When C10H6Tl2F4N4 in C2/m (at 2 GPa) is calculated with HSE06+D3(BJ), the softest optical mode frequency at q = 0 (negative if unstable) is 22.15 1/cm.
We ran optPBE-vdW on cubic perovskite BaFeO3 and found that its net magnetization is 0.70 μ_B/atom. Experiment gives BaFeO3 (Pm-3m) a saturation moment per atom of 0.7 μB (cubic perovskite, powder, in a saturating field, magnetisation).
When cubic cesium hexafluorostannate in Fm-3m is calculated with GGA-PBEsol, the formation energy per atom is -2.77 eV/atom.
We ran r²SCAN on Cu3Co4Ni5 in Pmm2 (at 10 GPa) and found that its net magnetization is 0.88 μ_B/atom.
We ran r²SCAN on triclinic CaTi2O5 in P-1 and found that its formation energy per atom is -3.40 eV/atom.
We ran r2SCAN+D3(BJ) on monoclinic C4S6 in P2_1/c (at 3 GPa) and found that its m_e* is 0.99 m_e.
When trigonal ordered Ga0.5Al0.5As0.75Sb0.25 in P3m1 is calculated with r²SCAN, the calculated electronic band gap is 0.31 eV.
When orthorhombic Ti7CoCu8 in Pmm2 (+1.5% uniaxial strain along [001]) is calculated with WC, the electronic density of states near the Fermi level (within about 0.4 eV) is 0.681 states/eV per atom.
We ran r²SCAN on orthorhombic Ag7Sn in Fmmm and found that its mass density is 10.07 g/cc, its mean nearest-neighbour (NN) spacing is 2.906 angstrom, its cell parameter a is 5.845 angstrom, its lattice constant b is 8.328 angstrom, its lattice parameter c is 11.84 angstrom and its average distance from the Sn site to its 12 nearest neighbors is 2.956 angstrom.
When Nb7Ni6 μ phase (+2% uniaxial strain along [1-100], other dimensions held) is calculated with GGA-PBEsol, the electronic density of states near the Fermi level (within about 0.4 eV) is 1.050 states/eV per atom, the strain energy is 5.323 meV/atom and the uniaxial stress (+ tensile, − compressive) is 6.649 GPa.
When BaLuCuFeO5 in P4mm (-0.75% uniaxial strain along [110]) is calculated with r²SCAN (remark: not the ground state), the cell parameter a is 3.837 angstrom, the lattice parameter c is 7.753 angstrom, the mass density is 7.445 g/cc, the mean nearest-neighbour (NN) spacing is 2.057 angstrom, the min. Cu–1NN distance is 1.925 angstrom and the longest Cu–X distance (X = first-shell neighbor) is 1.925 angstrom. As measured, unstrained BaLuCuFeO5 (P4mm) has a = 3.857, c = 7.646 Å (powder XRD).
We ran GGA-PBEsol on La2PtNi3 in R-3m (on the lattice of Ca2PtNi3) and found that its calculated electronic band gap is 0.00 eV.
We ran r²SCAN on cubic WCo7 in Fm-3m (on the lattice of WCu7) and found that its net magnetization is 1.44 μ_B/atom.
We ran GW (G₀W₀@r2SCAN) on triclinic ordered ZnTe0.4S0.2Se0.4 in P1 (P1 order with 67% unlike pairs) and found that its calculated electronic band gap is 2.57 eV.
When h-ditungsten trinitride (+1.2% uniaxial strain along [0001]) is calculated with rVV10, the atomic volume is 11.7 A^3/atom.
When tetragonal PtNi2Ge in I-4m2 is calculated with MACE-MPA-0 (machine-learned potential), the G_VRH is 42.97 GPa, the Young's modulus (Voigt–Reuss–Hill average) is 120.0 GPa, the single-crystal elastic constant C11 is 229.4 GPa, the single-crystal elastic constant C12 is 192.0 GPa, the single-crystal elastic constant C13 is 168.2 GPa and the single-crystal elastic constant C33 is 217.6 GPa.
When monoclinic C2H9N4O4P in Cc is calculated with HISS, the calculated electronic band gap is 7.20 eV.
We ran r²SCAN on L12 TiPt3 (-0.5% uniaxial strain along [001]) and found that its ⟨v_F⟩ is 2.668 10⁵ m/s, its strain energy is 0.236 meV/atom and its uniaxial stress (+ tensile, − compressive) is -1.099 GPa.
We ran PET-OMat-S (machine-learned potential) on rhombohedral Mg2Fe3Ge in R-3m and found that its single-crystal elastic constant C44 is 54.90 GPa, its Voigt-Reuss-Hill Poisson ratio ν_VRH is 0.252, its polycrystalline longitudinal sound velocity is 5.622 km/s, its polycrystalline shear wave velocity is 3.238 km/s and its Debye temperature (elastic) is 438.8 K.
When hexagonal CaIr5 in P6/mmm is calculated with GGA-PBEsol, the electronic density of states near the Fermi level (within about 0.2 eV) is 1.422 states/eV per atom.
When tetragonal ordered Si0.5Ge0.5 in I-4 is calculated with vdW-DF (remark: doubtful), the m_e* is 0.27 m_e.
We ran GGA-PBEsol on Fe4Co2SiGe in P-4m2 (+2.25% shear strain between [001] and [100]) and found that its electronic density of states near the Fermi level (within about 0.2 eV) is 0.438 states/eV per atom, its spin polarisation in the vicinity of the Fermi level is 38.25 %, its largest local magnetic moment (spin contribution) is 2.640 Bohr magnetons, its strain energy is 2.512 meV/atom and its σ_shear is 3.318 GPa.
When rhombohedral iridium(III) selenide in R-3m is calculated with rev-vdW-DF2, the formation energy per atom is -0.10 eV/atom.
When tetragonal Al7PSb6 in I-4m2 is calculated with PET-MAD-S 1.6+D3(BJ) (machine-learned potential), the formation energy per atom is -0.26 eV/atom.